Calculated properties

Experiment gives MnSb (P63/mmc) a volume of 21.26 Å³/atom (diffraction). RPBE predicts that hexagonal manganese antimonide (antiferromagnetic order between adjacent (10-10) planes) has a V/N of 20.5 Å3/atom.
PBE gives Pb6SSe2Te3 [C2] a V/N of 32.4 Å3/atom.
revPBE gives B2 ruthenium monosilicide a V/N of 12.8 Å3/atom.
In experiments on unstrained CdCl2 (R-3m), the volume is 24.94 Å³/atom (diffraction). PBE+D3 predicts that cadmium chloride (CdCl2) [R-3m] (under biaxial strain of +1% in the (0001) plane) has a V/N of 25.7 Å3/atom.